DFT results

* Al2 Mn1 (No. 15): DFT (r2SCAN) bulk modulus 93 GPa
* Mn2 O6 U1 Zn1 (No. 146): r²SCAN+U+rVV10 bulk modulus 148 GPa
* Cs3FeI3Br2F (P1): r²SCAN+U bulk modulus 6 GPa
* Al2 S5 V2 (No. 166): r²SCAN+rVV10 bulk modulus 48 GPa
* TlAgF4 (R-3m): DFT (r2SCAN) bulk modulus 78 GPa
* Al4 C7 Si4 (No. 166): DFT (r2SCAN) bulk modulus 196 GPa
* H6 Pd2 Sc5 (No. 139): DFT (r2SCAN) bulk modulus 109 GPa
* SnTeS4 (P2/c): r²SCAN+rVV10 bulk modulus 32 GPa
* TiWN2 (P-6m2): DFT (r2SCAN) bulk modulus 335 GPa
* Fe8 Ta1 Ti7 (No. 221): DFT (r2SCAN) bulk modulus 147 GPa
* D019 Co3Pt: DFT (r2SCAN) bulk modulus 230 GPa
* Pb2 Po1 S1 (No. 194): DFT (r2SCAN) bulk modulus 46 GPa
* Be1 Ge1 Li2 O4 (No. 20): r²SCAN+rVV10 bulk modulus 109 GPa
* Mg1 Te1 (No. 164): r²SCAN+rVV10 bulk modulus 22 GPa
* Fe3 Mg1 O4 (No. 10): r²SCAN+U bulk modulus 171 GPa [experimental value: Mg0.25Fe0.75O (alloy, Fm-3m): bulk modulus 151.3 GPa (single-crystal XRD compression to 9 GPa)]
* C2 N7 Nb1 Ta2 Zr6 (No. 166): DFT (r2SCAN) bulk modulus 281 GPa